* CoNi$_{2}$Si$_{6}$ (No. 139), [100] axis strained uniaxially by +1%: PBE density of states N(E) averaged over approximately E$_{F}$ ± 0.2 eV 0.174 states/eV per atom, E$_{strain}$ 0.760 meV atom⁻¹, axial stress under uniaxial loading (tensile positive) 1.831 GPa
* MnTe (No. 194): PBE density of states N(E) averaged over approximately E$_{F}$ ± 0.2 eV 1.172 states/eV per atom, Fermi velocity averaged over the Fermi surface 2.392 10⁵ m/s, spin polarisation in the vicinity of the Fermi level -39.90 %, maximum local spin moment 2.044 μ_B; vs experiment: MnTe (NiAs type, P63/mmc): ordered moment 5 μB (for Mn)
* HfVO$_{4}$ (No. 65), [001] axis strained uniaxially by +1.5%: PBE mean atomic volume 11.5 Å³ per atom
* trigonal Te: PBE mean atomic volume 34.7 Å³ per atom; vs experiment: volume 33.99 Å³/atom (diffraction)